{"formula": "rhombohedral TlAsF6", "sg": "R-3, rhombohedral", "case": "biaxially strained by -1.5% in the (11-20) plane", "xc": "HSE06", "theoretical electronic band gap [eV]": 6.11}
{"formula": "CdHgZn5S7", "sg": "R3m", "xc": "r2SCAN", "softest optical mode frequency at q = 0 (negative if unstable) [1/cm]": 22.05, "mean electronic dielectric constant ε_∞": 5.878, "direction-averaged n(0)": 2.425}
{"formula": "monoclinic ordered Rb0.5Na0.5TlBr0.5Cl1.5", "sg": "Pm, monoclinic", "xc": "r2SCAN", "mass per unit volume [g/cc]": 4.435, "mean NN distance [angstrom]": 2.994, "unit cell dimension a [angstrom]": 7.939, "b-axis lattice constant [angstrom]": 4.404, "lattice parameter c [angstrom]": 8.043, "conventional unit-cell parameter β [°]": 110.5}
{"formula": "MgZnO2", "sg": "C2/m", "case": "-2% uniaxial strain along [010]", "xc": "HSE06", "theoretical min. direct gap [eV]": 4.338, "experiment": "MgZnO2 (alloy, P63mc): band gap 4.5 eV (film)"}
{"formula": "Ge5SiN8", "sg": "F-43m", "case": "+1.5% biaxial strain in the (111) plane", "xc": "PBEsol", "remark": "without LO-TO splitting", "highest-frequency Γ mode without LO–TO splitting [1/cm]": 823}
{"formula": "triclinic B6AsP3Sb2", "sg": "P1, triclinic", "xc": "HSE06", "theoretical min. direct gap [eV]": 1.603}
{"formula": "cubic Co3HfB", "sg": "Pm-3m, cubic", "xc": "MACE-MPA-0 (machine-learned potential)", "softest optical mode frequency at q = 0 (negative if unstable) [1/cm]": 112.0}
{"formula": "rhombohedral PbLu2I2", "sg": "R-3m, rhombohedral", "case": "biaxially strained by -2.25% in the (0001) plane", "xc": "r²SCAN+D3(BJ)", "remark": "without LO-TO splitting", "highest-frequency Γ mode without LO–TO splitting [1/cm]": 149}
{"formula": "tetragonal Ca2BaSiO5", "sg": "P-42m, tetragonal", "xc": "PBEsol", "E_f [eV atom⁻¹]": -2.92}
{"formula": "cubic AlInYLa", "sg": "F-43m, cubic", "xc": "rev-vdW-DF2", "remark": "without LO-TO splitting", "highest-frequency Γ mode without LO–TO splitting [1/cm]": 202}
{"formula": "bcc V", "case": "+0.75% axial strain in the [111] direction", "xc": "PBEsol", "average volume per atom [A^3/atom]": 13.0, "experiment": "unstrained V (Im-3m): volume 13.89 Å³/atom (diffraction)"}
{"formula": "orthorhombic ordered Si0.5Sn0.5", "sg": "Fmmm, orthorhombic", "case": "biaxially strained by +0.8% in the (010) plane", "xc": "PBEsol", "strain-induced change in total energy [meV per atom]": 1.057, "average in-plane stress (tensile positive) [GPa]": 0.762}